Computed values

Compound; Symmetry; Case; experimental value; Method; Remark; Result
C₂₂H₁₂Te₄; #2; -; -; HSE06+D3(BJ); doubtful: the cell isn't fully relaxed; "computed smallest direct gap 1.576 eV; hole mass (harmonic mean over directions) 1.825 m_e"
Pb₃Mg₃SSe₅; #156; shear strain of +3% between the [0001] and [11̄00] directions; -; r²SCAN; -; computed smallest direct gap 1.337 eV
Ge₃SeTe₂; #164; -; -; GW (G0W0@HSE06); -; computed smallest direct gap 0.390 eV
BiInO3; Pcca; -; -; DD-r²SCANH; -; computed smallest direct gap 3.093 eV
SrPbZn₂O₂S₂; #156; under uniaxial strain of +1.2% in the [112̄0] direction; -; DFT-LDA; -; computed smallest direct gap 2.105 eV
C₄H₆Cl₁₀Si₄; #2; -; -; DD-RSH-CAM; -; computed smallest direct gap 8.584 eV
Rb₃TcO₄; #121; -; -; WC; -; computed smallest direct gap 1.042 eV
lead borophosphate (PbBPO₅); #152; ε_biax = +2.4% in the (101̄0) plane, all other strains zero; -; B3PW91; -; "computed smallest direct gap 6.174 eV; median energy of the optical transitions 11.96 eV"
Pt₈SeS₇; #1; under uniaxial strain of +0.8% in the [010] direction; -; HSE; -; "computed smallest direct gap 1.302 eV; energy relative to the unstrained cell 0.478 meV/atom; uniaxial stress, positive in tension 1.163 GPa"
LaY₂Sc₃O₉; #8; -; -; HSE; -; computed smallest direct gap 5.033 eV
IrAlF₆; #148; -; -; evGW0@r²SCAN; -; computed smallest direct gap 7.097 eV
Rb₂MgHgF₆; #225; -; -; HSE; -; computed smallest direct gap 5.071 eV
In₂SSe₂; #164; -; -; HSE12; -; computed smallest direct gap 1.731 eV
carbon dioxide (CO₂); #60; -; -; r²SCAN0; -; computed smallest direct gap 9.469 eV
Hg₃Zn₅S₆Se₂; #156; under biaxial strain of +1.6% in the (0001) plane; -; r²SCANh; -; computed smallest direct gap 0.846 eV
MgZnPbTiO₆; #146; in the unit cell of MgZnPbMnO₆; -; B1WC; -; computed smallest direct gap 3.430 eV
InGaAl₃P₅; #160; under biaxial strain of +3.6% in the (0001) plane; -; PBEsol0; -; computed smallest direct gap 2.398 eV
AuInGeSe₂S₂; #5; under uniaxial strain of -1.6% in the [100] direction; -; mTASK; -; computed smallest direct gap 1.864 eV
Ba₃Mg₂Cu₂As₄; #164; [112̄0] axis strained by +2%, remaining dimensions unchanged; -; HSE; -; "computed smallest direct gap 1.214 eV; energy relative to the unstrained cell 2.954 meV/atom; uniaxial stress, positive in tension 1.889 GPa"
Cs₂NbO₃F; #107; -; -; DSH; -; computed smallest direct gap 5.352 eV
titanium dioxide (TiO₂); #152; -; TiO2 (anatase, I41/amd): smallest direct gap = 3.5 eV; HSEsol; -; computed smallest direct gap 5.137 eV
Zr₃Pt₄Sb₂As₂; #121; -; -; B1WC; -; computed smallest direct gap 1.611 eV
C10H4N2S2; P21/c; -; -; HSE06+D3(BJ); -; "computed smallest direct gap 2.567 eV; hole mass (harmonic mean over directions) 2.603 m_e"
RbScGaF₇; #38; under uniaxial strain of +2.4% in the [001] direction; -; revTPSS; -; computed smallest direct gap 4.996 eV
36H-SiC; P3m1; -2.25% biaxial strain in the (0001) plane; unstrained SiC (cubic, F-43m): smallest direct gap = 6.0 eV (300 K); DD-PBE0; doubtful: the cell may not be fully relaxed; computed smallest direct gap 3.861 eV
C₆H₄Br₂O₂S; #7; ε_biax = +2% in the (001) plane, all other strains zero; -; r²SCAN+D3(BJ)-ATM; -; computed smallest direct gap 3.374 eV
Pb4GeTe5; R-3m; -; -; r²SCAN0; -; computed smallest direct gap 1.729 eV
Y3GaO6; Cmc21; at 10 GPa; Y3GaO6 (Cmc21) at ambient pressure: band gap = 5.49 eV (powder, UV-visible absorption); DD-RSH-CAM; -; "computed smallest direct gap 7.088 eV; median energy of the optical transitions 12.81 eV"
Sc4As2Se3; C2/m; +3% uniaxial strain along [010]; -; HSE; -; "computed smallest direct gap 1.216 eV; energy relative to the unstrained cell 6.506 meV/atom; uniaxial stress, positive in tension 3.008 GPa"
IrSiP; #31; under biaxial strain of +1.5% in the (010) plane; -; WC; doubtful: the gap is so narrow that the bands may be crossed or inverted; computed smallest direct gap 0.658 eV
SnSeO; #144; under biaxial strain of -0.5% in the (0001) plane; -; B1WC; -; computed smallest direct gap 2.308 eV
calcite-type indium borate; -; under uniaxial strain of +1% in the [11̄00] direction; -; HSE06@PBE; -; computed smallest direct gap 5.063 eV